Simulation summary

1. (110) rock-salt InAs surface, 8.0 Å film: PET-MAD-S 1.6 (machine-learned potential) specific surface energy 0.6 J/m^2 [experimental value: InAs (F-43m): surface energy 0.43 J/m² (single crystal, (110) face, indentation)]
2. α-NaVO3 (space group C2/c): r²SCAN calculated widest DOS gap near the Fermi level E_F 3.620 eV, calculated HOMO-LUMO gap 3.620 eV [experimental value: band gap 3.1 eV (powder, 295 K, diffuse reflectance)]
3. (010) NbCrCa₂O₆ surface (space group No. 14), 8.2 Å film: HSE12 (remark: not the ground state) magnetization M 0.3 μB/atom
4. theta-TaN, Ti dopant on a Ta site (Ti_Ta), 1 in 18: PET-MAD-S 1.6 (machine-learned potential) substitution energy E_sub -1.6 eV
5. Zn8S3Se2Te3 (space group Pm), Sb substituting for Se (site 2 of 2), 1 in 4: r²SCAN unit-cell edge length a 6.981 angstrom, unit-cell edge length b 4.083 angstrom, c-axis lattice parameter 13.60 angstrom, mean dopant-site bond length (CN = 4) 2.581 angstrom, relative change in mean atomic volume 1.215 %
6. Ti2Pt (space group I4/mmm), (100) surface, 9.4 Å film: rev-vdW-DF2 calculated VBM–CBM gap 0.0 eV
7. Y6PdBi2 (space group P-62m), (10-10) surface, 7.2 Å film: r2SCAN+D3(BJ)-ATM density of states within about 0.2 eV of the Fermi energy 1.041 states/eV per atom
8. TiCdO₃ (space group No. 26), neutral Ti vacancy (V_Ti), 40-atom cell: DSH (remark: doubtful) calculated widest DOS gap near the Fermi level E_F 1.815 eV [experimental value: undoped TiCdO3 (Pnma): band gap 2.8 eV (powder, diffuse reflectance)]
9. 24R-SiC, Ga dopant on a Si site (Ga_Si) (site 3 of 8), 12.5% Ga: PBEsol (remark: doubtful) total spin moment per cell 0.149 μB, largest single-site spin moment (m_max) 0.073 μB
10. Mn2TiS4 (space group Cm), (010) surface, 6.4 Å film: LDA work function 5.2 eV
11. GaCu₂Nb (space group No. 123): HSE06 calculated VBM–CBM gap 0.0 eV
12. TaHf₂Ca₃N₆ (space group No. 12), Sn dopant on a Hf site (Sn_Hf), 1 in 6: PBEsol (remark: doubtful: it relaxed to a cell whose proportions differ from the given one's by over 8%) substitution energy E_sub 5.3 eV
13. PdIrLa₂ (space group No. 225), Mn dopant on an Ir site (Mn_Ir), 1 in 8: r2SCAN+rVV10 density of states within about 0.4 eV of the Fermi energy 0.614 states/eV per atom, spin polarisation in the vicinity of the Fermi level -3.03 %, total spin moment per cell 3.721 μB, largest single-site spin moment (m_max) 4.383 μB
14. CuNi₄Zr (space group No. 216), neutral Ni-on-Cu antisite (Ni_Cu), 24-atom cell: LDA density of states within about 0.4 eV of the Fermi energy 0.894 states/eV per atom
15. (110) GaIn₄Sc₅ surface (space group No. 123), 9.0 Å film: PBEsol work function 3.8 eV
16. W₂MoLa₃N₆ (space group No. 12): PBEsol (remark: doubtful: it relaxed to a cell whose proportions differ from the given one's by over 8%) mean atomic volume 14 Å³/atom
17. Ba4Sr4Ca5 (space group I4/m): PBEsol stiffness matrix element C33 15.04 GPa, stiffness matrix element C44 11.96 GPa, Poisson's ratio (Voigt–Reuss–Hill average) 0.325, v_L (polycrystal) 2.621 km/s, polycrystalline transverse sound velocity 1.335 km/s, Debye temperature Θ_D from the average sound velocity 121.1 K
18. Ag₇Au₃ (space group No. 12): PET-OMAD-S (machine-learned potential) mean atomic volume 17 Å³/atom
19. Fe7Co (space group P4/mmm), Cr substituting for Fe (site 1 of 4), 1 in 28: r²SCAN (remark: doubtful) density of states within about 0.4 eV of the Fermi energy 0.493 states/eV per atom, spin polarisation in the vicinity of the Fermi level -29.24 %, total spin moment per cell 72.88 μB, largest single-site spin moment (m_max) 2.827 μB
20. AlNi₄Ge (space group No. 26), In dopant on an Al site (In_Al), 1 in 4: rev-vdW-DF2 (remark: doubtful: it includes the strain energy of another functional's geometry) substitution energy E_sub 1.6 eV
21. CrI₃, Ti dopant on a Cr site (Ti_Cr) in a sheet, 1 in 8: PBEsol total spin moment per cell 22 μB, largest single-site spin moment (m_max) 3.040 μB
22. (110) AlMnCrTi surface (space group No. 216), 6.3 Å film: PBEsol (remark: doubtful) magnetization M 1.1 μB/atom
23. Au8SiGeO8 (space group P-4): r²SCAN crystallographic density D_x 10.88 g/cm³, mean bond length at the Si site for 4-fold coordination 1.647 angstrom, mean bond length at the Ge site for 4-fold coordination 1.780 angstrom
24. HgCd₄Te₂Se₃ (space group No. 8): PBEsol (remark: doubtful: the k-mesh, or the interpolation on it, may be too coarse) unit-cell edge length a 7.652 angstrom, unit-cell edge length b 4.441 angstrom